Simulation summary

[DFT (PBE)] monoclinic Cd2Zn3S4Se (space group #8), Br substitutional on S (site 4 of 4), 1 in 12: length of lattice vector a = 7.045 Å, unit-cell edge length b = 4.063 Å, c lattice constant = 16.85 Å, avg. dopant–NN distance (4 neighbors) = 2.754 Å, per-atom volume change ΔV/V0 = 3.447 %
[DFT (PBEsol)] tetragonal WSi2 (space group #139), Cr substitutional on W, under -1.2% of biaxial strain in the (001) plane, 1 in 9: length of lattice vector a = 3.165 Å, c lattice constant = 7.811 Å, avg. dopant–NN distance (10 neighbors) = 2.557 Å, per-atom volume change ΔV/V0 = -0.539 %
[DFT (PBEsol)] trigonal ZrTa2C3 (space group #164), W substitutional on Ta, 1 in 8: length of lattice vector a = 3.183 Å, c lattice constant = 7.807 Å, avg. dopant–NN distance (6 neighbors) = 2.212 Å, per-atom volume change ΔV/V0 = -0.642 %
[DFT (r2SCAN)] HfTiZr2O8 (space group I-42m), Nb substituting for Hf, 1 in 5: length of lattice vector a = 5.033 Å, c lattice constant = 10.40 Å, avg. dopant–NN distance (8 neighbors) = 2.173 Å, per-atom volume change ΔV/V0 = -0.304 %
[DFT (PBEsol)] L12 Fe3Pt: length of lattice vector a = 3.672 Å, mass per unit volume = 12.16 g/cm³, nearest-neighbor distance averaged over all atoms = 2.597 Å, minimum atomic pair distance r_min = 2.597 Å; vs lab value: a = 3.75 Å (L1_2)
[DFT (PBEsol)] In2GaAlN4 (space group I-4), Sn substituting for In (site 2 of 2), 1 in 8: length of lattice vector a = 4.740 Å, c lattice constant = 9.311 Å, avg. dopant–NN distance (4 neighbors) = 2.120 Å, per-atom volume change ΔV/V0 = 0.681 %
[PBE+D3(BJ)] rhombohedral Bi2TeI (space group #166): length of lattice vector a = 4.391 Å, c lattice constant = 52.29 Å; vs lab value: a = 4.38 Å (XRD)
[DFT (PBE)] orthorhombic LiTaO3 (space group #63): length of lattice vector a = 6.671 Å, unit-cell edge length b = 7.613 Å, c lattice constant = 5.680 Å